## hexagonal Mn2Ba2As2O (#194)
HSEsol results
remark: not the ground state
largest spin moment on one atom: 3.900 μB

## tetragonal ferrous tantalate (#136), AFM, alternating (001) planes
PBEsol results
largest spin moment on one atom: 3.479 μB
energy relative to the ferromagnetic start: 16.77 meV per Fe atom
experiment: FeTa2O6 (P42/mnm): ordered moment = 4.08 μB (for Fe)

## tetragonal ferric niobate (#119)
PBE results
remark: not the ground state
largest spin moment on one atom: 3.961 μB

## rhodochrosite (MnCO3) (R-3c), -2% biaxial strain in the (0001) plane
PBE results
largest spin moment on one atom: 4.478 μB
energy relative to the unstrained cell: 5.927 meV/atom
mean in-plane stress, positive in tension: -4.278 GPa
experiment: unstrained MnCO3 (calcite, R-3c): ordered moment = 5 μB (for Mn)

## orthorhombic MnMgF4 (#65), +3% [010] uniaxial strain
PBE results
largest spin moment on one atom: 4.482 μB
energy relative to the unstrained cell: 3.909 meV/atom
uniaxial stress, positive in tension: 3.820 GPa

## tetragonal NiCaK2F6 (#123)
r2SCAN results
largest spin moment on one atom: 1.750 μB

## tetragonal FeCdTe2 (#115), +1% biaxial strain parallel to (001)
PBEsol results
largest spin moment on one atom: 3.131 μB

## hexagonal AlNi8Gd3 (#194)
PBE+U results
largest spin moment on one atom: 6.950 μB

## rhombohedral GaSc3Cu2O8 (#166), +3% biaxial strain parallel to (11-20)
r2SCAN results
largest spin moment on one atom: 0.683 μB
energy relative to the unstrained cell: 12.00 meV/atom
mean in-plane stress, positive in tension: 2.039 GPa

## Y2Mn2O7 (Fd-3m), -1.5% biaxial strain in the (001) plane
PBEsol results
largest spin moment on one atom: 2.760 μB
energy relative to the unstrained cell: 6.355 meV/atom
mean in-plane stress, positive in tension: -6.011 GPa

## tetragonal Ni3Mn (#123), +0.8% [001] uniaxial strain
PBE results
largest spin moment on one atom: 2.918 μB
energy relative to the unstrained cell: 0.308 meV/atom
uniaxial stress, positive in tension: 1.134 GPa
experiment: unstrained Ni3Mn (Cu3Au type, ordered, Pm-3m): ordered moment = 3.18 μB (for Mn, 298 K, neutron diffraction)

## tetragonal TaCrBa3O7 (#107)
PBE+U results
largest spin moment on one atom: 2.900 μB

## rhombohedral YPrO2F2 (#160)
PBEsol results
largest spin moment on one atom: 1.856 μB

## trigonal Cr4MoZr (#164)
PBE results
largest spin moment on one atom: 0.000 μB

## orthorhombic TiTaHf2O8 (#25)
r2SCAN results
largest spin moment on one atom: 0.536 μB

## orthorhombic Ni13Gd4B4 (#65)
PBE+U results
largest spin moment on one atom: 6.910 μB

## tetragonal Mn3YCa2O8 (#123)
PBE+U results
largest spin moment on one atom: 4.070 μB

## GeFe4O7 (P3)
r2SCAN results
largest spin moment on one atom: 3.970 μB

## tetragonal RuTiBa2O6 (#123), -1% biaxial strain parallel to (001)
LDA results
remark: doubtful
largest spin moment on one atom: 0.000 μB

## MnPS3 (C2/m), -1% biaxial strain in the (001) plane
r2SCAN results
largest spin moment on one atom: 4.238 μB
experiment: unstrained MnPS3 (monoclinic layered, antiferromagnetic, C2/m): ordered moment = 4.43 μB (for Mn, neutron powder diffraction)

## Sr2RuTiO6 (P4/mmm)
TPSS results
remark: doubtful
largest spin moment on one atom: 0.489 μB

## LiFePO4 (I-4), spins alternating (001) planes
PBE results
largest spin moment on one atom: 3.508 μB
energy relative to the ferromagnetic start: -7.08 meV per Fe atom
experiment: LiFePO4 (olivine, Pnma): ordered moment = 3.93 μB (single crystal, for Fe, 10 K, single-crystal neutron diffraction)

## monoclinic silver chromium dioxide (#12), +0.75% biaxial strain parallel to (010)
PBEsol results
largest spin moment on one atom: 2.645 μB
energy relative to the unstrained cell: 1.151 meV/atom
mean in-plane stress, positive in tension: 2.542 GPa

## hexagonal Sn4Co6C (#194)
PBE results
largest spin moment on one atom: 0.000 μB

## rhombohedral AlFeBi2O6 (#146), +3% [0001] uniaxial strain
PBE0 results
largest spin moment on one atom: 4.188 μB

## trigonal FeCuCs2F6 (#164)
r2SCAN results
largest spin moment on one atom: 4.160 μB

## monoclinic MnCr2Zn2O8 (#14)
PBE+U results
largest spin moment on one atom: 4.560 μB

## hexagonal manganous sulfide (#194)
LDA (VWN) results
largest spin moment on one atom: 2.705 μB
experiment: MnS (α, Fm-3m): ordered moment = 5 μB (for Mn, low temperature, neutron diffraction)

## Sr2Fe2OS2F2 (I4/mmm), spins alternating (101) planes
PBEsol results
largest spin moment on one atom: 3.104 μB
experiment: Sr2Fe2OS2F2 (I4/mmm): ordered moment = 3.3 μB (for Fe, 12 K, neutron powder diffraction)

## Sr3HfMn2O9 (P4mm), -2.25% biaxial strain in the (001) plane
HSE06 results
largest spin moment on one atom: 2.833 μB

## grattarolaite (Fe3PO7) (R3m), -2.25% biaxial strain in the (0001) plane, other dimensions held
PBE results
remark: not the ground state
largest spin moment on one atom: 3.957 μB
experiment: unstrained Fe3PO7 (rhombohedral, non-centrosymmetric, R3m): ordered moment = 4.3 μB (powder, for Fe)

## orthorhombic IrV2C2 (#63)
PBE results
largest spin moment on one atom: 0.000 μB